Calculated properties

| compound | symmetry | system | theory | remark | result | experiment |
|---|---|---|---|---|---|---|
| InN | F-43m | -1.5% biaxial strain in the (110) plane | PBEsol | - | mean atomic volume 15.2 Å3/atom | unstrained InN (P63mc): volume = 15.39 Å³/atom (diffraction) |
| monoclinic Mo1 P2 | C2/m | under biaxial strain of -3% in the (001) plane | HISS | doubtful: the average over energy may be far from the value at the Fermi level itself, and can even change the other way | density of states N(E) averaged over approximately EF ± 0.2 eV 0.112 states/eV per atom | - |
| triclinic F2 O3 Te2 | P-1 | (001)-plane biaxial strain: +2%, cell clamped out of plane | r2SCAN+D3(BJ) | - | E_strained − E_unstrained 2.627 meV/atom; ⟨σ∥⟩ (tension positive) 1.367 GPa | - |
| rhombohedral B2 Cs2 O6 Zr1 | R-3m | - | mBJ | doubtful | mh* (harmonic average over directions) 2.086 m_0 | - |
| NaMoTl2F6 | Fm-3m | +2% biaxial strain in the (111) plane | PBEsol | - | mean atomic volume 16.0 Å3/atom | unstrained NaMoTl2F6 (Fm-3m): volume = 16.17 Å³/atom (diffraction) |
| HfZrN2 | P63/mmc | - | rSCAN | - | ΔHf -2.07 eV atom⁻¹ | - |
| HfZr3CN3 | Pmm2 | - | PBEsol | without LO-TO splitting | highest phonon wavenumber at q = 0 (without LO–TO splitting) 592 cm-1 | - |
| tetragonal Al4 Sb1 Sn1 | P4/mmm | - | HSE06 | - | ΔHf 0.23 eV atom⁻¹ | - |
| orthorhombic Cl5 Cs2 I1 Sn2 | Amm2 | - | HSE06 | - | a-axis length 5.620 Å; b lattice parameter 11.93 Å; lattice parameter c 11.50 Å; crystal density 3.477 g/cm3; average nearest-neighbour interatomic distance 2.908 Å; average nearest-neighbor distance for chlorine atoms 2.703 Å | - |
| hexagonal Ga1 Mg1 Pd1 | P-6m2 | - | BEEF-vdW | - | ΔHf -0.53 eV atom⁻¹ | - |
| hexagonal S1 Zr2 | P6_3/mmc | uniaxial strain ∥ [0001]: +1.5% | GFN1-xTB (tight binding) | without LO-TO splitting | highest phonon wavenumber at q = 0 (without LO–TO splitting) 149 cm-1 | - |
| tetragonal Au1 Ni5 | P4/mmm | - | r2SCAN+rVV10 | - | ΔHf 0.11 eV atom⁻¹ | - |